Simulation summary

- hexagonal HfB2, at 16 GPa: PET-OMAD-S (machine-learned potential) (remark: without LO-TO splitting) ω_max(Γ) 837 1/cm
- PbCl2, two-dimensional structure, +4.5% biaxial strain in its plane: WC (remark: without LO-TO splitting) ω_max(Γ) 163 1/cm
- Al2InN3 (Cmc21, orthorhombic): MACE-MPA-0 (machine-learned potential) (remark: without LO-TO splitting) ω_max(Γ) 692 1/cm
- CaZn2O3 (P3m1, trigonal): SevenNet-0 (machine-learned potential) (remark: without LO-TO splitting) ω_max(Γ) 560 1/cm
- PbFCl-type BiOBr, +1.5% uniaxial strain along [100]: r²SCAN+D3(BJ) (remark: without LO-TO splitting) ω_max(Γ) 469 1/cm
- B1 GaN, -4.5% biaxial strain in the (001) plane: GFN1-xTB (tight binding) (remark: without LO-TO splitting) ω_max(Γ) 248 1/cm; vs expt.: unstrained GaN (F-43m): highest zone-centre phonon 552 cm⁻¹
- 1T-PtSe2 (P-3m1), -2% uniaxial strain along [1-100]: optB88-vdW (remark: doubtful: it relaxed to a cell whose proportions differ from the given one's by over 8%; without LO-TO splitting) ω_max(Γ) 218 1/cm
- ordered CdSe0.5Te0.5 (R3m, rhombohedral), on the lattice of Hg2SeTe: SevenNet-l3i5 (machine-learned potential) (remark: without LO-TO splitting) ω_max(Γ) 158 1/cm